Ca₁₆RhSi₇O₃₂ (space group No. 1); HSE; calculated bandgap: 2.53 eV
Pd₆SnSb (palladium tin antimonide) (space group No. 123), interstitial nitrogen atom; r²SCAN; binding energy of a single interstitial N atom: -3.05 eV; ΔV on adding one N atom: 14.4 Å^3; N-induced change in net cell magnetic moment (one atom added): 0.00 μB
Hf4Bi3Te (space group Pmmn); r²SCAN; shear modulus μ: 20 GPa; elastic modulus (E): 50 GPa
La-Ni-Ag compound LaNiAg (space group No. 62), (101) slab, without spin polarization; r²SCAN; work function Φ: 2.71 eV
Sr₃Ga₂As₄ (strontium gallium arsenide) (space group No. 15); HSE; calculated minimum direct band gap: 1.47 eV
AgCu₂PS₄ (space group No. 31); r²SCAN; hydrogenic acceptor ionization energy EA: 126.8 meV; effective acceptor Bohr radius aA: 5.9 Å; donor level depth EC − ED (hydrogenic model): 39.7 meV; donor Bohr radius: 18.9 Å; static permittivity εs in the screened Coulomb potential of a point charge: 9.6
MgTiN₂ (magnesium titanium nitride) (space group No. 166), lithium on the magnesium site; a hydrogen-like model (on r²SCAN's band mass) (remark: a hydrogen-like estimate); acceptor level position above Ev: 0.00 eV; trap depth of the deepest defect level, relative to the nearest band edge: 0.00 eV
HgCdTeS (space group R3m); HSE; calculated minimum direct band gap: 0.31 eV
ZnAs (space group Pbca); HSE; calculated bandgap: 0.90 eV; vs measured: band gap = 0.9 eV (diffuse reflectance)
Ag₂HgSiO₄ (space group No. 42); HSE; cell volume per atom: 14.6 Å3/atom
Hf₂TaSi₂ (hafnium tantalum silicide) (space group No. 127); r²SCAN; net magnetization: 0.00 μB per atom
Ti-Au compound TiAu₂ (space group No. 139), without spin polarization; r²SCAN; cell volume per atom: 16.8 Å3/atom; vs measured: TiAu2 (I4/mmm): volume = 16.74 Å³/atom (diffraction)
Mg-Cu compound MgCu₃ (space group No. 59), (021) slab; r²SCAN; work function Φ: 4.26 eV
Ag₂CdGeTeSe₃ (space group No. 1); the study of doping limits (r²SCAN+rVV10, against HSE06's band edges); p-type pinning energy relative to the VBM: 0.32 eV; depth of the n-type pinning level below the bottom of the conduction band: 0.31 eV
In₄AsP₃ (space group No. 215); r²SCAN+rVV10; E_f: -0.35 eV/atom
Mo₂GaC MAX phase; revTPSS; E_f: -0.19 eV/atom
NaLi₂AsO₄ (space group No. 31); r²SCAN+rVV10; cell volume per atom: 11.2 Å3/atom
Ta-Mo-Fe compound Ta₅Mo₄Fe (space group No. 123), dilute Cu solute; r²SCAN; copper heat of solution: 0.48 eV; Cu solution enthalpy at saturation: 0.48 eV; change in supercell volume due to one Cu atom: 1.0 Å^3; change in heat of solution ΔH_sol on going from the elemental reference to saturation: 0.00 eV
LiNdO₂ (lithium neodymium oxide) (space group No. 14); DD-RSH-CAM (remark: 4f levels left out); calculated lowest direct band-to-band transition energy minus band gap in DD-RSH-CAM: 0.34 eV
Zn₄V₂O₉ (zinc vanadium oxide) (space group No. 4); r²SCAN; particle flatness (Wulff model): 1.1
W-Mo-Sn compound W₂₄Mo₇Sn (space group No. 225); GGA-PBEsol; D_calc: 17.17 g cm⁻³; E_hull (compound itself excluded from the hull): 50 meV/atom; Fermi-level density of states: 0.38 per eV per atom
Hf₂NiP (hafnium nickel phosphide) (space group No. 11), (101̄) slab; r²SCAN (remark: on (10−1), next to Ni); ΔE‡_diss(H₂*, r²SCAN): 0.01 eV; TS energy for H₂ bond scission calculated with the r2SCAN meta-GGA: -0.55 eV
Pd5S2 (space group C2/c); r²SCAN+rVV10, with faces that a learned potential relaxed and DFT didn't; E_form of a 5 nm particle from MLFF-relaxed slabs not re-relaxed in DFT: -0.117 eV/atom
In₂₆RhN₂₇ (indium rhodium nitride) (space group No. 216); r²SCANh; E_f: -0.02 eV/atom
chalcopyrite CuGaS₂, neutral vacant copper site; r²SCAN+rVV10; vacancy-induced Δμ_tot: 0.00 μB
Nb-Co compound Nb₃Co (space group No. 223), (111) slab; r²SCAN (remark: on (111), next to Nb); energy barrier for dissociating gaseous CH₄ on the surface (r²SCAN): 0.246 eV; dissociative chemisorption energy of CH₄ with fragments on neighbouring sites at the r²SCAN level: -0.73 eV; TS energy for CH₄ bond scission calculated with the r2SCAN meta-GGA: 0.25 eV
Cr-Rh compound Cr₃Rh₅ (space group No. 38); r²SCAN; highest magnetic moment on any atom: 2.80 μB; saturation magnetization: 0.19 T; absolute DOS spin polarization at EF: 10 %; min(E_non-FM) − EFM: -261 meV per magnetic atom
InAl₂P₃ (indium aluminum phosphide) (space group No. 9); r²SCAN; D_calc: 3.28 g cm⁻³; E_hull (compound itself excluded from the hull): 3 meV/atom; energy of cohesion: 3.91 eV/atom
Tb-In-Pb compound Tb₂In₃Pb₃ (space group No. 99); r²SCAN+rVV10; E_f: -0.48 eV/atom
Nb2Se2S (space group P21/m); r²SCAN+D4; net magnetization: 0.00 μB per atom
Sm₂Ti₂O₅S₂ (space group No. 139); HSE (remark: 4f levels left out); calculated bandgap: 1.99 eV; vs measured: band gap = 2.0 eV
CeB₄ (cerium boride) (space group No. 127), (201) slab; r²SCAN+rVV10; E_surf: 2.40 J m⁻²